Calculated properties

r2SCAN meta-GGA predicts that NaBeB3O6 in No. 33 has a mass density of 2.25 g/cm3, a ΔE vs. competing phases of 9 meV per atom and a cohesion energy of 6.31 eV/atom.

r²SCAN+rVV10 predicts that the (010) surface of PbZrS3 in No. 62 has a surface energy per unit area of 0.61 J/m².

HSE06 hybrid DFT predicts that cubic BaTiO3 in Pm-3m has an ε∞ of 5.43, a min ω_opt(Γ) of -246 1/cm and an ω_max(Γ) with LO–TO splitting of 676 1/cm. In experiments on BaTiO3 (tetragonal perovskite, P4mm), the electronic permittivity is 5.3 (single crystal, ellipsometry).

r2SCAN meta-GGA predicts that AlAsO4 (aluminum arsenate) in No. 63 has a mass density of 4.39 g/cm3, a ΔE vs. competing phases of 34 meV per atom and a cohesion energy of 5.11 eV/atom. In experiments on AlAsO4 (trigonal, P3121), the density is 3.36 g/cm³ (293 K, X-ray density).

HSE06 hybrid DFT predicts that ZnBi2 in P41212 has a volume per atom of 35.4 Å³ per atom.

TASK gives Ca4YAsS4 in Immm a computed direct–fundamental bandgap difference (TASK) of 0.05 eV.

isotropic Eliashberg theory in r²SCAN gives Nb8CuCd in No. 99 (spin-orbit: if heavy) an isotropic Eliashberg Tc of 7.1 K.

r2SCAN meta-GGA gives BaIrF6 (barium hexafluoroiridate(IV)) in No. 148 a shear modulus of 25 GPa and a Young's modulus E of 63 GPa.

r2SCAN meta-GGA predicts that CaWB4 in No. 55 has a net magnetization of 0.00 μB per atom.

HSE06 hybrid DFT gives CaTiTeO6 in P312 a volume per atom of 12.8 Å³ per atom.

r2SCAN meta-GGA gives the (001) surface of LaOBr (lanthanum oxybromide) in No. 129 a surface energy per unit area of 0.09 J/m².

r²SCAN+rVV10 predicts that the (010) surface of FeSbSe in P21/c (no spin) has a surface energy per unit area of 1.24 J/m².

HSE06 hybrid DFT predicts that In6MoO12 in No. 148 has a computed smallest direct band-gap energy Eg,dir of 3.72 eV.

r²SCAN, Reuss's bound at 300 K gives LaBeB3O7 in No. 7 a r2SCAN-calculated K_Reuss at 300 K of 167.8 GPa.

r2SCAN meta-GGA predicts that Li2BeGeS4 in No. 82 has a mass density of 2.53 g/cm3, a ΔE vs. competing phases of -13 meV per atom and a cohesion energy of 3.92 eV/atom.

r²SCAN+rVV10 predicts that alpha-titanium nitride iodide has a shear modulus of 33 GPa and a Young's modulus E of 81 GPa.